When SrCaHf2O6 (Imm2) is calculated with DFT-PBEsol, the bulk modulus is 167 GPa. We ran DFT-r2SCAN on MgSnO3 (R3c) (remark: doubtful: two programs disagree under PBEsol) and found that its lattice constant c is 14.04 Å. When iron germanium sulfide (I-42m) is calculated with PET-OMat-S (machine-learned potential), the lowest optical phonon at the zone centre (negative if imaginary) is 101.5 cm⁻¹. We ran DFT-PBEsol on rosiaite-type manganese antimonate and found that its volume is 12 Å³ per atom. As measured, MnSb2O6 (P-31m) has a volume of 12.16 Å³/atom (298 K, diffraction). We ran DFT-HSE06 on MgZn7O8 (P3m1) (-3% biaxial strain in the (0001) plane) and found that its calculated smallest direct gap is 2.786 eV. When Fe2As2O7 (C2/m) is calculated with PBEsol+U, the largest spin moment on one atom is 3.802 μB. When PbB2SeS3 (C2) is calculated with DFT-HSE06 (remark: doubtful: it includes the strain energy of another functional's geometry), the energy of mixing from PbB2Se4 and PbB2S4 in the I422 structure is 3.620 meV/atom. We ran DFT-r2SCAN on Zn4MgSe3Te2 (Cm) and found that its volume is 26 Å³ per atom. When Cr2InB2 (Cmmm) (+1.5% uniaxial strain along [010]) is calculated with DFT-r2SCAN, the lattice constant a is 2.916 Å, the lattice constant b is 12.63 Å, the lattice constant c is 2.928 Å, the density is 7.402 g/cm³, the mean distance to the nearest neighbour is 2.098 Å and the shortest distance from In to its first shell of neighbours is 2.678 Å. When germanium diselenide (Pa-3) is calculated with MACE-MPA-0 (machine-learned potential), the volume is 25 Å³ per atom. We ran DFT-PBEsol on HfZrCu2 (P4mm) (on the lattice of HfZrAg2) and found that its resistivity times mean free path, ρλ (in the basal plane) is 10.78 10⁻¹⁶ Ω m² and its resistivity times mean free path, ρλ (along c) is 17.03 10⁻¹⁶ Ω m². We ran DFT-r2SCAN on CaGe4O9 (C2) (-1% biaxial strain in the (010) plane) and found that its lattice constant a is 7.136 Å, its lattice constant b is 11.22 Å, its lattice constant c is 4.668 Å, its density is 4.695 g/cm³, its mean distance to the nearest neighbour is 1.800 Å and its shortest distance from Ca to its first shell of neighbours is 2.411 Å. Measurements on unstrained CaGe4O9 (hexagonal) find a density of 4.61 g/cm³. When AlIn2N3 (P3m1) (at 5 GPa) is calculated with DFT-r2SCAN, the change in volume is -2.955 %. When MgCaTe2 (P4/mmm) is calculated with optB88-vdW, the energy of mixing from CaTe and MgTe in the Fm-3m structure is 40.75 meV/atom. When Sr4HfPbO8 (P2/m) is calculated with DFT-HSE06, the density is 6.752 g/cm³, the mean distance to the nearest neighbour is 2.238 Å, the lattice constant a is 6.088 Å, the lattice constant b is 3.411 Å, the lattice constant c is 10.23 Å and the β of the conventional cell is 90.46 °. We ran HSE03 on Sn5Si3C2 (R3m) and found that its volume is 20 Å³ per atom. We ran DFT (LDA) on PtPdGe (P4/nmm) (on the lattice of PdNiGe) and found that its calculated band gap is 0.0 eV. When CaCdPH (R-3m) is calculated with DFT-PBEsol, the bulk modulus is 56 GPa. We ran AM05 on PtAg2Cu3 (P-6m2) (remark: doubtful: it includes the strain energy of another functional's geometry) and found that its formation energy is 0.1 eV per atom. We ran DFT-HSE06 on Be4SO3 (P-43m) and found that its bulk modulus is 174 GPa. We ran HISS on Mo2VWS8 (P-6m2) and found that its net magnetic moment is 0.1 μB per atom. We ran DFT-PBEsol on Co5In3 (Im-3m) and found that its elastic constant C44 is 95.80 GPa, its highest zone-centre vibration of the computed cell is 270.2 cm⁻¹, its largest spin moment on one atom is 1.911 μB, its Poisson's ratio (Hill average) is 0.331, its longitudinal speed of sound in a polycrystal is 4.976 km/s and its transverse speed of sound in a polycrystal is 2.499 km/s. When SiC2P4 (Pn-3m) is calculated with r2SCAN+SOC, the formation energy is 1.5 eV per atom. When OsCs2O2F4 (C2/m) is calculated with SevenNet-l3i5 (machine-learned potential), the lowest optical phonon at the zone centre (negative if imaginary) is 46.25 cm⁻¹. When Ti3Hf (P4/mmm) is calculated with optB88-vdW, the formation energy is 0.1 eV per atom. When AuRb2I (R-3m) is calculated with GAM, the formation energy is -1.0 eV per atom. We ran DFT-r2SCAN on B19 IrW (+0.8% biaxial strain in the (001) plane) (remark: without LO-TO splitting) and found that its highest zone-center phonon frequency is 185 cm⁻¹. When RuMo2 (P-3m1) is calculated with DFT-PBEsol, the calculated band gap is 0.0 eV. When Al2SeSCl2 (P-1) is calculated with rVV10, the volume is 25 Å³ per atom. When Cd2Hg2ZnS5 (R3m) (+1.5% biaxial strain in the (0001) plane) is calculated with DFT-PBEsol, the lowest optical phonon at the zone centre (negative if imaginary) is 21.87 cm⁻¹. We ran DFT-PBEsol on MgSbSe2I (C2/m) (+1.6% uniaxial strain along [100]) and found that its lowest optical phonon at the zone centre (negative if imaginary) is 40.39 cm⁻¹, its mean electronic relative permittivity is 9.696 and its long-wavelength refractive index (mean over directions) is 3.114. We ran DFT-PBEsol on Cd3BeS3Te (R3m) and found that its elastic constant C33 is 106.3 GPa, its elastic constant C44 is 19.74 GPa, its Poisson's ratio (Hill average) is 0.339, its longitudinal speed of sound in a polycrystal is 4.229 km/s, its transverse speed of sound in a polycrystal is 2.085 km/s and its elastic Debye temperature is 242.8 K.